First-principles data

According to HSE, trigonal Ir2Ni (space group P-3m1) (biaxially strained by -0.75% in the (11-20) plane) has a volume of 12.9 Å³ per atom.

According to MACE-MPA-0+D3(BJ) (machine-learned potential), orthorhombic LaSc3Se6 (space group Imm2) has a volume of 25.1 Å³ per atom.

According to GGA-PBEsol, hexagonal Mg2CoSn (space group P6_3/mmc) (biaxially strained by +0.5% in the (0001) plane) has a volume of 18.0 Å³ per atom.

At the GGA-PBEsol level, Zr5Cu3 (space group P4/mmm) (+1.5% biaxial strain in the (001) plane) shows a volume of 18.4 Å³ per atom.

At the r²SCAN level, tetragonal Pb4HgS4Te (space group I4/m) shows a volume of 27.2 Å³ per atom.

At the rev-vdW-DF2 level, tetragonal MnGe4S5 (space group I4) (in the ferromagnetic phase) shows a volume of 19.5 Å³ per atom.

According to PET-MAD-S 1.6 (machine-learned potential), orthorhombic ordered ZnSn0.5Ge0.5N2 (space group Pmn2_1) (biaxially strained by +2.25% in the (010) plane) has a volume of 12.7 Å³ per atom.

According to GGA-PBEsol, rhombohedral Ca2HfBiO6 (space group R3) (+2% uniaxial deformation along [1-100]) has a volume of 13.9 Å³ per atom.

According to EAM (force field), hcp Cu has a volume of 12.0 Å³ per atom. Experiment gives Cu (Fm-3m) a volume of 11.83 Å³/atom (diffraction).

At the LDA level, SrSiO3 (space group Pm-3m) (-1% biaxial strain in the (001) plane) shows a volume of 9.5 Å³ per atom. As measured, unstrained SrSiO3 (C2/c) has a volume of 14.92 Å³/atom (293 K, diffraction).

At the r2SCAN+D3(BJ) level, triclinic C4H10O (space group P1) (at a pressure of 3 GPa) shows a volume of 6.3 Å³ per atom. In experiments on C4H10O (P1) at ambient pressure, the volume is 7.99 Å³/atom (110 K, diffraction).

At the PET-OMAD-S+D3(BJ) (machine-learned potential) level, triclinic C12H12N2Te2 (space group P-1) (-1.5% uniaxial deformation along [001]) shows a volume of 10.5 Å³ per atom. In experiments on unstrained C12H12N2Te2 (P-1), the volume is 11.63 Å³/atom (93 K, diffraction).

According to GGA-PBEsol, tetragonal BaRhIrSn2 (space group I-4m2) (biaxially strained by -1.2% in the (100) plane) has a volume of 23.0 Å³ per atom.

According to r2SCAN+D3(BJ), In2Ga4Te3S3 (space group Cm) has a volume of 27.0 Å³ per atom.

According to r²SCAN, cubic Ti (space group Pm-3n) has a volume of 17.8 Å³ per atom. When Ti (P63/mmc) is measured, the volume is 17.66 Å³/atom (diffraction).

At the r²SCAN level, orthorhombic TiPdGe (space group Pnma) shows a volume of 15.5 Å³ per atom. When TiPdGe (P-62m) is measured, the volume is 15.52 Å³/atom (293 K, diffraction).

At the PET-OMat-S+D3(BJ) (machine-learned potential) level, Mg2HgCdSe4 (space group P31m) shows a volume of 27.5 Å³ per atom.

According to revM06, rock-salt YN (space group Fm-3m) (biaxially strained by -1.6% in the (110) plane) has a volume of 14.4 Å³ per atom. Measurements on unstrained YN (Fm-3m) find a volume of 14.65 Å³/atom (diffraction).

According to PET-OMAD-S (machine-learned potential), MoAlO2 (space group R-3m) (at 12 GPa) has a volume of 10.3 Å³ per atom.

At the r²SCAN level, Zr4NiPt3Ge4 (space group Pm) shows a volume of 16.8 Å³ per atom.

According to HSE, monoclinic Hf6Al2PN (space group C2/m) has a volume of 18.2 Å³ per atom.

According to SevenNet-0 (machine-learned potential), orthorhombic LaLuO3 (space group Pnma) (biaxially strained by -3.6% in the (100) plane) has a volume of 14.1 Å³ per atom.

At the rVV10 level, CSe2 (space group P42/mnm) shows a volume of 29.4 Å³ per atom.

At the PET-OMAD-S (machine-learned potential) level, tetragonal BeSnGe2P4 (space group I-4) shows a volume of 20.4 Å³ per atom.

At the r2SCAN+D3(BJ) level, triclinic C8H10N2O6 (space group P1) (at a pressure of 3 GPa) shows a volume of 7.8 Å³ per atom. In experiments on C8H10N2O6 (P1) at ambient pressure, the volume is 9.63 Å³/atom (293 K, diffraction).

According to SevenNet-l3i5 (machine-learned potential), CoNiV2As4 (space group P-3m1) has a volume of 15.0 Å³ per atom.

According to GGA-PBEsol, SnO2 (space group C2/m) has a volume of 12.9 Å³ per atom. As measured, SnO2 (P42/mnm) has a volume of 11.92 Å³/atom (diffraction).

According to r²SCAN, hexagonal Zr4AuC2As (space group P-6m2) has a volume of 16.8 Å³ per atom.

According to r²SCAN, Lu5BiTe4 (space group Immm) has a volume of 27.8 Å³ per atom.

According to optPBE-vdW, tetragonal NbVRu4Zn2 (space group P4/mmm) (-1% uniaxial deformation along [110]) has a volume of 14.3 Å³ per atom.

At the EAM (force field) level, tetragonal PtPd2Au (space group P4/mmm) (biaxially strained by +3% in the (001) plane) shows a volume of 15.5 Å³ per atom.

At the SevenNet-0 (machine-learned potential) level, orthorhombic K2In2O2TeS (space group Pmm2) shows a volume of 27.5 Å³ per atom.